## Sr2CoPd3Ge4 (P-4m2)
PET-OMat-S (machine-learned potential) results
elastic stiffness coefficient c44: 37.40 GPa
ν_VRH: 0.348
speed of sound (longitudinal, polycrystalline): 4.123 km s⁻¹
speed of sound (shear waves, polycrystal): 1.991 km s⁻¹
Debye temperature Θ_D from the average sound velocity: 246.7 K

## Hg3BeSTe3 (R3m)
MACE-MPA-0 (machine-learned potential) results
elastic stiffness coefficient c44: 13.69 GPa
ν_VRH: 0.332
speed of sound (longitudinal, polycrystalline): 2.969 km s⁻¹
speed of sound (shear waves, polycrystal): 1.490 km s⁻¹
Debye temperature Θ_D from the average sound velocity: 158.6 K

## Mg2Hg2S3Se (R3m)
PET-OMAD-S (machine-learned potential) results
elastic stiffness coefficient c44: 11.87 GPa
ν_VRH: 0.381
speed of sound (longitudinal, polycrystalline): 3.718 km s⁻¹
speed of sound (shear waves, polycrystal): 1.630 km s⁻¹
Debye temperature Θ_D from the average sound velocity: 187.9 K

## Mg4PbSiO8 (P3m1, trigonal)
MACE-MPA-0+D3(BJ) (machine-learned potential) results
elastic stiffness coefficient c44: 38.57 GPa
ν_VRH: 0.347
speed of sound (longitudinal, polycrystalline): 5.623 km s⁻¹
speed of sound (shear waves, polycrystal): 2.723 km s⁻¹
Debye temperature Θ_D from the average sound velocity: 400.9 K

## face-centered cubic iridium
PBEsol results
elastic stiffness coefficient c44: 286.5 GPa
ν_VRH: 0.240
speed of sound (longitudinal, polycrystalline): 5.601 km s⁻¹
speed of sound (shear waves, polycrystal): 3.275 km s⁻¹
Debye temperature Θ_D from the average sound velocity: 448.1 K
expt.: C44 256 GPa (fcc, 298 K), Poisson's ratio 0.26, longitudinal speed of sound 5285 m/s (polycrystal, 293 K), transverse speed of sound 3.145 km/s (298 K, quasi-isotropic), Debye temperature 425 K (A1)

## TiNiAl (P63/mmc)
PET-OMat-S (machine-learned potential) results
elastic stiffness coefficient c44: 29.23 GPa
ν_VRH: 0.347
speed of sound (longitudinal, polycrystalline): 6.009 km s⁻¹
speed of sound (shear waves, polycrystal): 2.906 km s⁻¹
Debye temperature Θ_D from the average sound velocity: 404.7 K

## Rb5AgAs2 (R-3m, rhombohedral)
PET-OMat-S+D3(BJ) (machine-learned potential) results
elastic stiffness coefficient c44: 4.31 GPa
ν_VRH: 0.311
speed of sound (longitudinal, polycrystalline): 2.558 km s⁻¹
speed of sound (shear waves, polycrystal): 1.339 km s⁻¹
Debye temperature Θ_D from the average sound velocity: 135.7 K

## BaSn3O4 (P-62c, hexagonal)
MACE-MPA-0 (machine-learned potential) results
elastic stiffness coefficient c44: 29.05 GPa
ν_VRH: 0.299
speed of sound (longitudinal, polycrystalline): 3.360 km s⁻¹
speed of sound (shear waves, polycrystal): 1.798 km s⁻¹
Debye temperature Θ_D from the average sound velocity: 220.0 K

## Mg2Cu (Fm-3m, cubic)
LDA results
elastic stiffness coefficient c44: 4.22 GPa
ν_VRH: 0.404
speed of sound (longitudinal, polycrystalline): 4.333 km s⁻¹
speed of sound (shear waves, polycrystal): 1.743 km s⁻¹
Debye temperature Θ_D from the average sound velocity: 219.3 K

## Cd3Zn3S2Se4 (P3m1)
Stillinger-Weber (force field) results
elastic stiffness coefficient c44: 28.93 GPa
ν_VRH: 0.274
speed of sound (longitudinal, polycrystalline): 4.569 km s⁻¹
speed of sound (shear waves, polycrystal): 2.549 km s⁻¹
Debye temperature Θ_D from the average sound velocity: 292.0 K

## ZrV3C2N2 (P-6m2)
PET-OMat-S (machine-learned potential) results
elastic stiffness coefficient c44: 131.3 GPa
ν_VRH: 0.270
speed of sound (longitudinal, polycrystalline): 8.722 km s⁻¹
speed of sound (shear waves, polycrystal): 4.899 km s⁻¹
Debye temperature Θ_D from the average sound velocity: 755.7 K

## Sn3CuPd2 (R-3c)
SevenNet-l3i5 (machine-learned potential) results
elastic stiffness coefficient c44: 31.21 GPa
ν_VRH: 0.426

## zinc telluride (F-43m, cubic)
LDA results
elastic stiffness coefficient c44: 34.71 GPa
ν_VRH: 0.299
speed of sound (longitudinal, polycrystalline): 3.911 km s⁻¹
speed of sound (shear waves, polycrystal): 2.094 km s⁻¹
Debye temperature Θ_D from the average sound velocity: 231.9 K
expt.: C44 31.15 GPa (cubic, single crystal, 298 K), Poisson's ratio 0.3 (isotropic average of measured elastic constants), longitudinal speed of sound 3.8 km/s (298 K), Debye temperature 220 K

## CaMgPb2P4 (I-4, tetragonal)
PET-MAD-S 1.6+D3(BJ) (machine-learned potential) results
elastic stiffness coefficient c44: 23.64 GPa
ν_VRH: 0.366
speed of sound (longitudinal, polycrystalline): 4.014 km s⁻¹
speed of sound (shear waves, polycrystal): 1.847 km s⁻¹
Debye temperature Θ_D from the average sound velocity: 203.4 K

## TiAg (P4/mmm, tetragonal)
r²SCAN results
elastic stiffness coefficient c44: 69.02 GPa

## Pt7Pd2 (P-31m, trigonal)
EAM (force field) results
elastic stiffness coefficient c44: 57.26 GPa
ν_VRH: 0.394
speed of sound (longitudinal, polycrystalline): 4.334 km s⁻¹
speed of sound (shear waves, polycrystal): 1.811 km s⁻¹
Debye temperature Θ_D from the average sound velocity: 247.8 K

## HfTaAl (P63/mmc, hexagonal)
PET-OMAD-S (machine-learned potential) results
elastic stiffness coefficient c44: 47.46 GPa
ν_VRH: 0.305
speed of sound (longitudinal, polycrystalline): 4.261 km s⁻¹
speed of sound (shear waves, polycrystal): 2.256 km s⁻¹
Debye temperature Θ_D from the average sound velocity: 286.6 K

## Ta2WAl (P4/mmm)
PET-MAD-S 1.6 (machine-learned potential) results
elastic stiffness coefficient c44: 88.37 GPa
ν_VRH: 0.309
speed of sound (longitudinal, polycrystalline): 4.431 km s⁻¹
speed of sound (shear waves, polycrystal): 2.331 km s⁻¹
Debye temperature Θ_D from the average sound velocity: 303.8 K

## HfZr2S4Se2 (P-3m1, trigonal)
MACE-MPA-0+D3(BJ) (machine-learned potential) results
elastic stiffness coefficient c44: 6.96 GPa
ν_VRH: 0.283

## LiTiIrSn (F-43m, cubic)
LDA results
elastic stiffness coefficient c44: 105.5 GPa
ν_VRH: 0.303
speed of sound (longitudinal, polycrystalline): 5.128 km s⁻¹
speed of sound (shear waves, polycrystal): 2.725 km s⁻¹
Debye temperature Θ_D from the average sound velocity: 369.3 K

## NaAlSiTe4 (I-4, tetragonal)
SevenNet-l3i5 (machine-learned potential) results
elastic stiffness coefficient c44: 5.62 GPa
ν_VRH: 0.381
speed of sound (longitudinal, polycrystalline): 2.411 km s⁻¹
speed of sound (shear waves, polycrystal): 1.058 km s⁻¹
Debye temperature Θ_D from the average sound velocity: 108.2 K

## AgBr3 (R-3m, rhombohedral)
PET-OMat-S (machine-learned potential) results
elastic stiffness coefficient c44: 0.93 GPa
ν_VRH: 0.428

## MnFe11Ag4Pd2Ni2 (I4mm)
PET-OMat-S (machine-learned potential) results
elastic stiffness coefficient c44: 69.53 GPa
ν_VRH: 0.319
speed of sound (longitudinal, polycrystalline): 4.218 km s⁻¹
speed of sound (shear waves, polycrystal): 2.173 km s⁻¹
Debye temperature Θ_D from the average sound velocity: 304.5 K

## TaMnPd6 (P4/mmm, tetragonal)
PET-OMat-S (machine-learned potential) results
elastic stiffness coefficient c44: 101.2 GPa
ν_VRH: 0.293
speed of sound (longitudinal, polycrystalline): 4.815 km s⁻¹
speed of sound (shear waves, polycrystal): 2.606 km s⁻¹
Debye temperature Θ_D from the average sound velocity: 348.4 K

## Fe2Co5 (R-3m, rhombohedral)
SevenNet-0 (machine-learned potential) results
elastic stiffness coefficient c44: 82.46 GPa
ν_VRH: 0.305
speed of sound (longitudinal, polycrystalline): 6.104 km s⁻¹
speed of sound (shear waves, polycrystal): 3.231 km s⁻¹
Debye temperature Θ_D from the average sound velocity: 493.4 K

## Sc4PdAg2Ga (R-3m)
MACE-MPA-0 (machine-learned potential) results
elastic stiffness coefficient c44: 30.10 GPa
ν_VRH: 0.303
speed of sound (longitudinal, polycrystalline): 4.397 km s⁻¹
speed of sound (shear waves, polycrystal): 2.338 km s⁻¹
Debye temperature Θ_D from the average sound velocity: 288.8 K

## ordered Sr0.25Ba0.75Au (P3m1, trigonal)
PET-OMAD-S (machine-learned potential) results
elastic stiffness coefficient c44: 2.38 GPa
ν_VRH: 0.377
speed of sound (longitudinal, polycrystalline): 2.086 km s⁻¹
speed of sound (shear waves, polycrystal): 0.928 km s⁻¹
Debye temperature Θ_D from the average sound velocity: 92.98 K

## Mn2IrNi3Ga2 (P-4m2, tetragonal)
SevenNet-l3i5 (machine-learned potential) results
elastic stiffness coefficient c44: 81.25 GPa
ν_VRH: 0.341
speed of sound (longitudinal, polycrystalline): 4.560 km s⁻¹
speed of sound (shear waves, polycrystal): 2.239 km s⁻¹
Debye temperature Θ_D from the average sound velocity: 320.6 K

## Fe2Pt2PdNi (P4mm, tetragonal)
PET-OMat-S (machine-learned potential) results
elastic stiffness coefficient c44: 146.5 GPa
ν_VRH: 0.243
speed of sound (longitudinal, polycrystalline): 4.944 km s⁻¹
speed of sound (shear waves, polycrystal): 2.882 km s⁻¹
Debye temperature Θ_D from the average sound velocity: 404.6 K

## HfPtCuIn (F-43m, cubic)
PBEsol results
elastic stiffness coefficient c44: 81.77 GPa
ν_VRH: 0.388

## NbCu2Al (P4/mmm)
PET-OMat-S (machine-learned potential) results
elastic stiffness coefficient c44: 114.3 GPa
ν_VRH: 0.309
speed of sound (longitudinal, polycrystalline): 5.652 km s⁻¹
speed of sound (shear waves, polycrystal): 2.970 km s⁻¹
Debye temperature Θ_D from the average sound velocity: 409.6 K

## Rh5Pd4 (I4/mmm, tetragonal)
MACE-MPA-0 (machine-learned potential) results
elastic stiffness coefficient c44: 126.1 GPa
ν_VRH: 0.308
speed of sound (longitudinal, polycrystalline): 5.216 km s⁻¹
speed of sound (shear waves, polycrystal): 2.746 km s⁻¹
Debye temperature Θ_D from the average sound velocity: 373.6 K